DFT results

Compound  Symmetry  System  Method  Remark  Result  experiment
Sc2YN3  P-3m1  neutral Y_Sc (site 2 of 3), vs. pure elements, 36 atoms/cell  PET-OMat-S (machine-learned potential)  -  E_form 0.59 eV  -
ordered In0.5Ga0.5  Pm-3m  Zn_Ga, 1/16 substitution  r2SCAN meta-GGA  -  substitutional energy 0.02 eV  -
HfTiN2  P4/mmm  (110) surface, 8.8 Å film  MACE-MPA-0 (machine-learned potential)  -  surface energy σ 1.27 J/m2  -
Cd4HgTe5  Imm2  -  Stillinger-Weber (force field)  -  VRH shear modulus G 18.73 GPa; Young's modulus E in the Hill approximation 49.00 GPa; Poisson's ratio νH in the Hill approximation 0.308; longitudinal sound speed in the polycrystalline material 3.273 km s⁻¹; transverse acoustic velocity vT in polycrystalline form 1.723 km s⁻¹; ΘD (elastic) 177.2 K  -
MnNbGe  P-62m  (10-10) face, thickness t = 11.0 Å  DFT-LDA  -  mean nearest-neighbour (NN) spacing 2.449 Å; slab thickness between the outermost nuclei 9.857 Å; shortest interatomic distance 2.335 Å  -
rutile hafnium dioxide  -  F_O, x_F = 25%  MS2  -  computed widest band gap in the vicinity of the Fermi level 3.477 eV; computed energy of the lowest unoccupied state relative to the highest occupied state 0.000 eV  HfO2 (phase not stated): band gap 6.0 eV (gate oxide)
BiSbTe3  -  neutral V_Te (next to 1 Bi and 2 Sb) in a sheet, supercell size: 20 atoms  DFT-LDA  doubtful  electron affinity χ 4.57 eV  -
AlGa2As3  Imm2  (010) face, thickness t = 6.0 Å  PET-OMat-S (machine-learned potential)  -  surface energy σ 0.59 J/m2  -
ordered Ga0.5Al0.5P  R3m  neutral Ga_P (next to 1 Al and 3 Ga), supercell size: 28 atoms  GGA-PBEsol  doubtful: the moment doesn't fit the electron count, so bands are partly filled on this k-mesh  total magnetization of the cell 1.675 μ_B; largest atomic spin magnetic moment 0.191 μ_B  -
zinc blende gallium(III) nitride  -  (110) face, thickness t = 7.9 Å  HSE06@PBE  -  computed energy gap 2.76 eV  bulk GaN (zincblende, F-43m): band gap 3.3 eV (0 K, direct)
zinc blende cadmium selenide  -  neutral V_Cd, supercell size: 32 atoms  GGA-PBEsol  doubtful: the moment doesn't fit the electron count, so bands are partly filled on this k-mesh  total magnetization of the cell 0.757 μ_B; largest atomic spin magnetic moment 0.043 μ_B  -
CoPt2Al2  Imm2  (010) surface, 7.4 Å film  PET-OMat-S (machine-learned potential)  -  surface energy σ 1.66 J/m2  -
CdPbTe2  R-3m  (10-10) face, thickness t = 7.8 Å  GGA-PBE  -  mean nearest-neighbour (NN) spacing 2.917 Å; slab thickness between the outermost nuclei 7.838 Å; shortest interatomic distance 2.792 Å  -
wurtzite mercuric selenide  -  (11-20) face, thickness t = 10.9 Å  DFT-LDA  doubtful: it includes the strain energy of another functional's geometry  surface energy σ 0.26 J/m2  -
RuZrO4  Cmmm  -  r2SCAN meta-GGA  -  computed widest band gap in the vicinity of the Fermi level 0.326 eV; computed energy of the lowest unoccupied state relative to the highest occupied state 0.326 eV  -
W3Fe  Fm-3m  -  GGA-PBEsol  -  average DOS within approximately ±0.2 eV of the Fermi level 0.610 states/eV per atom; average vF 3.008 10⁵ m/s; spin polarization near EF 21.65 %; VRH shear modulus G 118.5 GPa; Young's modulus E in the Hill approximation 312.6 GPa; elastic tensor component C11 411.5 GPa  -
α-stannous oxide  -  two-dimensional structure, 2 layers thick  rVV10  -  ionization energy 4.72 eV  SnO (P4/nmm): ionisation energy 4.65 eV (film, p-type, measured in air, photoelectron spectroscopy in air)
Pt12GaGeSn2  I4/mmm  -  GGA-PBEsol  -  average DOS within approximately ±0.4 eV of the Fermi level 0.389 states/eV per atom  -
GeSSe  -  neutral Se_S in a sheet, supercell size: 48 atoms  HSE06@PBE  doubtful  ionization energy 6.44 eV  -
lead difluoride (PbF2)  Immm  Cu_Pb, +1.6% biaxial strain in the (110) plane, 1/8 doping  GGA-PBEsol  -  largest atomic spin magnetic moment 0.704 μ_B  -
Ti2CS  P6_3/mmc  -  GGA-PBEsol  -  average DOS within approximately ±0.4 eV of the Fermi level 0.291 states/eV per atom  -
Ga6In6S6Te5Se  P31m  -  PBE+D3(BJ)  -  crystallographic density Dx 5.062 g cm⁻³; mean nearest-neighbour (NN) spacing 2.585 Å; unit-cell parameter a 6.804 Å; c 16.50 Å; mean interatomic distance between selenium and its 3 nearest neighbouring atoms 2.615 Å; mean interatomic distance between tellurium and its 3 nearest neighbouring atoms 2.790 Å  -
TlSbPBr  R3m  (11-20) surface, 6.0 Å film  GGA-PBEsol  -  computed lowest direct band-gap energy E_dir 1.063 eV  -
CuC2N2S2  -  Fe_Cu in a sheet, 1/5 substitution  DFT-LDA  not the ground state  vacuum work function 5.73 eV  -
ordered CdSe0.5Te0.5  P3m1  (11-20) face, thickness t = 9.1 Å  GGA-PBE  -  mean nearest-neighbour (NN) spacing 2.685 Å; slab thickness between the outermost nuclei 7.566 Å; shortest interatomic distance 2.608 Å  -
GeSc2Se2Te2  Imm2  (100) face, thickness t = 8.4 Å  revTPSS  -  computed lowest direct band-gap energy E_dir 0.616 eV  -
NbTiO4  Cmmm  (010) face, thickness t = 13.5 Å  GGA-PBEsol  -  vacuum work function 4.42 eV  -
ZrSSe  P3m1  -  rev-vdW-DF2  -  computed lowest direct band-gap energy E_dir 1.194 eV  -
Cu4ScY3  Im-3m  -  GGA-PBE  -  bulk elastic modulus 74 GPa  -
AgBiS2  R-3m  neutral Ag interstitial, 28-atom cell, from the pure elements  PET-OMat-S (machine-learned potential)  -  E_form 1.16 eV  -
CoFe  -  slab model of the (110) surface, thickness of about 8 Å, with substitution of the outermost Co by Al  DFT-LDA  -  total magnetic moment per atom 1.60 Bohr magnetons per atom  -
beta-Ga2O3  C2/m  (100) surface, 6.0 Å film  PBE+D3(BJ)  -  electron affinity χ 4.94 eV  electron affinity 4 eV (single crystal, (100) face, photoemission spectroscopy)